Calculated properties

[PBE+D3] cubic Cs2LiBiBr6 (space group Fm-3m), +1% [111] uniaxial strain (remark: doubtful): harmonic mean of the directional hole effective masses = 1.175 mₑ
[rigid-ion Morse (force field)] rhombohedral MgTiO3 (magnesium titanate) (space group R-3), lattice parameters set to MgSiO3 values: bulk elastic modulus = 308 GPa [measured: MgTiO3 (R-3): bulk modulus = 161 GPa (single crystal, high-pressure single-crystal X-ray diffraction)]
[DFT (PBE)] monoclinic MgSc2ZrO6 (space group P2_1/c): harmonic mean of the directional hole effective masses = 1.023 mₑ
[DFT (PBE)] Al8N5P3 (space group P3m1): density ρ = 2.828 g/cm^3, average distance from each atom to its closest neighbor = 2.018 angstrom, cell length a = 3.395 angstrom, unit cell dimension c = 22.28 angstrom, average Al-site bond length (first coordination sphere) = 2.070 angstrom
[SevenNet-l3i5 (machine-learned potential)] C11b Cr2Al (space group I4/mmm): average volume per atom = 12.6 Å³/atom
[HSE06@PBE] AlBN2 (space group P3m1), at 8 GPa: theoretical direct band gap = 6.806 eV
[PET-OMAD-S+D3(BJ) (machine-learned potential)] rhombohedral Ga5AlP2As4 (space group R3), at a pressure of 4 GPa: average volume per atom = 20.2 Å³/atom
[PET-OMAD-S (machine-learned potential)] rhombohedral Ge3Si7 (space group R3m): formation enthalpy = 0.01 eV atom⁻¹
[DFT (PBEsol)] orthorhombic Nb4CN3 (space group Imm2), +1.2% [010] uniaxial strain: theoretical energy band gap = 0.00 eV
[SevenNet-0 (machine-learned potential)] rutile tin dioxide, (110) biaxial strain, ε = +2%: energy difference ΔE with respect to the unstrained lattice = 13.09 meV/atom, mean in-plane stress (negative in compression) = 7.993 GPa
[r2SCAN meta-GGA] trigonal Tl2As2SnS6 (space group P-3), (0001) biaxial strain, ε = -2.4%: cell length a = 6.554 angstrom, unit cell dimension c = 7.476 angstrom, density ρ = 5.193 g/cm^3, average distance from each atom to its closest neighbor = 2.432 angstrom, shortest S nearest-neighbour distance = 2.242 angstrom, maximum first-shell bond length around sulfur = 2.242 angstrom [measured: unstrained Tl2As2SnS6 (P-3): a = 6.706 Å (single crystal, 293 K, single-crystal X-ray diffraction); unstrained Tl2As2SnS6 (erniggliite, P-3): density = 5.24 g/cm³ (X-ray density)]
[DFT (PBE)] monoclinic MnSnN2 (space group C2/m), (010) plane strained biaxially by +2.4%, remaining dimensions unchanged: highest spin moment of any atom = 4.316 Bohr magnetons, energy difference ΔE with respect to the unstrained lattice = 15.07 meV/atom, mean in-plane stress (negative in compression) = 8.264 GPa